- Zr5GaSn3 in P63/mcm, hexagonal: DFT (r2SCAN) volume 21.4 A^3/atom; vs experimental value: volume 21.21 Å³/atom (diffraction)